[PBE0] Y2ZrO5 (Pnma): magnetic moment = 0.00 μB per atom
[r²SCAN+rVV10] MnCN₂ (#166): formation energy = -0.34 eV per atom
[r²SCAN+rVV10] Hf₂RuOs (#225): volume = 16.8 Å³ per atom
[r²SCAN+rVV10] Na2SnBi (Pbcm): formation energy = -0.34 eV per atom
[r²SCAN] La₃PdCu₃ (#63), (010) slab (remark: on (010), C next to La, H to Cu and La): barrier to splitting gaseous CH4 in r2SCAN = 0.643 eV, barrier to splitting adsorbed CH4 in r2SCAN = 0.78 eV, transition-state energy for splitting CH4 in r2SCAN = 0.64 eV, energy of CH4's fragments side by side in r2SCAN = -0.33 eV
[DD-r²SCANH with spin-orbit coupling] Ag₂InGaO₄ (#12): excess of the least direct gap over the band gap by DD-r2SCANH = 0.46 eV
[r²SCAN] Mg₂Si (#62): formation energy = -0.12 eV per atom; vs experiment: Mg2Si (Fm-3m): formation enthalpy = -67 kJ/mol, or -0.23 eV/atom
[r²SCAN] Ag₂HgSiSeS₃ (#7): formation energy = -0.40 eV per atom